the rubidium lithium technetium oxide Rb2LiTcO4 (space group I-4) was studied in MACE-MPA-0 (machine-learned potential), where its lowest optical-branch frequency at the BZ center (negative for an imaginary mode) equals 73.45 cm⁻¹.

Within DFT-PBEsol, the rubidium cesium gold phosphide RbCsAu4P2 (space group I-4m2) is found to have a directionally averaged hole effective mass (harmonic mean) of 0.282 m_e, a Hill-averaged shear modulus GH of 5.81 GPa, an E_Hill of 16.55 GPa, a Poisson's ratio from the Hill-averaged bulk and shear moduli of 0.425 and an isotropic aggregate VP of 2.518 km s⁻¹.

the sodium potassium hydride NaKH2 (space group R3m) was studied in DFT-HSE06, where its calculated Eg (direct) equals 4.350 eV.

the indium gallium aluminum phosphide InGa3Al4P8 (space group R3m) was studied in DFT-PBEsol, where its C13 equals 43.63 GPa, its C33 equals 164.1 GPa, its C44 equals 39.80 GPa, its Poisson's ratio from the Hill-averaged bulk and shear moduli equals 0.268, its Vickers hardness (empirical model) equals 6.886 GPa and its isotropic aggregate VP equals 6.529 km s⁻¹.

hexagonal tungsten silicide (space group P6222) (uniaxially strained by +1% along [1-100]) was studied in MACE-MPA-0 (machine-learned potential), where its lowest optical-branch frequency at the BZ center (negative for an imaginary mode) equals 118.4 cm⁻¹.

Within DFT-PBEsol, Lu4S (space group R-3m) (on the lattice of Sc4S) is found to have a N(E) within ~0.2 eV of EF of 0.856 states/eV per atom.

Within PBEsol+U, the gold aluminum sulfide AuAlS2 (space group I-42d) is found to have a volume of 20.4 Å³ per atom.

Within DFT-HSE06, Ti6Al2O (space group P-3m1) is found to have a lowest optical-branch frequency at the BZ center (negative for an imaginary mode) of 128.4 cm⁻¹.

Within PBEsol+DMFT, the W-Mo-Pt-Al compound WMoPtAl9 (space group P312) is found to have a maximum PM-phase persistent d-shell moment of 0.169 μ_B, a maximum short-time (τ = 0) d-shell moment of 1.775 μ_B and a quasiparticle mass enhancement factor m*/mb of 1.063.

the Ca-Mg-Ag-La compound CaMgAgLa (space group F-43m) was studied in DFT-PBEsol (remark: without LO-TO splitting), where its highest phonon wavenumber at q = 0 (without LO–TO splitting) equals 210 cm⁻¹.

orthorhombic SiS2 (space group Ibam) was studied in DD-PBE0, where its calculated Eg (direct) equals 5.459 eV.

the indium tin oxide InSnO2 (space group R-3m) was studied in SevenNet-0 (machine-learned potential), where its enthalpy of formation equals -1.28 eV atom⁻¹.

1T-niobium(IV) selenide was studied in LDA+SOC, where its calculated VBM–CBM gap equals 0.00 eV. Measurements on NbSe2 (trigonal prismatic polymorph) find a band gap of 0 eV (a metal, no gap).

Within PBEsol+D3, Ba2OTe (space group P4/nmm) is found to have a calculated VBM–CBM gap of 1.49 eV. In experiments on it, the optical gap is 3.0 eV (approximate value).

RuPdSi (space group P4/nmm) was studied in HSE12s (remark: doubtful: it relaxed to a cell whose proportions differ from the given one's by over 8%), where its N(E) within ~0.4 eV of EF equals 0.453 states/eV per atom.

NbWC (space group P3m1) was studied in DFT (LDA), where its volume equals 12.8 Å³ per atom.

Within SevenNet-l3i5 (machine-learned potential), the Mg-Rh-Al compound Mg2RhAl3 (space group R-3m) is found to have a lowest optical-branch frequency at the BZ center (negative for an imaginary mode) of 105.4 cm⁻¹.

Within DFT-r2SCAN, AlAs2In2Sb (space group Imm2) is found to have an enthalpy of formation of -0.36 eV atom⁻¹.

wurtzite GaN (space group P63mc) (+2% biaxial strain in the (10-10) plane) was studied in WC, where its volume equals 11.8 Å³ per atom. Experiment gives unstrained GaN (P63mc) a volume of 11.52 Å³/atom (diffraction).

Ge3PbSi3Sn (space group Pm) was studied in OFR2, where its N(E) within ~0.2 eV of EF equals 0.045 states/eV per atom.

Within PET-OMat-S (machine-learned potential), Cd7S4Se3 (space group R3m) is found to have an enthalpy of formation of -0.63 eV atom⁻¹.

Within DFT-PBEsol, the indium aluminum selenide InAlSe2 (space group Pnma) (remark: doubtful) is found to have a mean high-frequency relative permittivity of 10.43, a κl,avg (300 K) of 0.848 W/(m K), a Tr(κL)/3 at room temperature with zero isotopic mass variance of 0.856 W/(m K) and a directionally averaged long-wavelength refractive index of 3.230.

yttrium orthoniobate (space group Cmmm) was studied in GW (G0W0 from PBEsol), where its calculated Eg (direct) equals 4.099 eV. In experiments on YNbO4 (C2/c), the band gap is 4.4 eV (transmittance).

Within DFT-PBEsol, the indium gallium aluminum arsenide In2GaAl2As5 (space group I-4m2) is found to have a directionally averaged hole effective mass (harmonic mean) of 0.094 m_e, a Hill-averaged shear modulus GH of 33.92 GPa, an E_Hill of 86.58 GPa, a C11 of 116.9 GPa and a C12 of 27.52 GPa.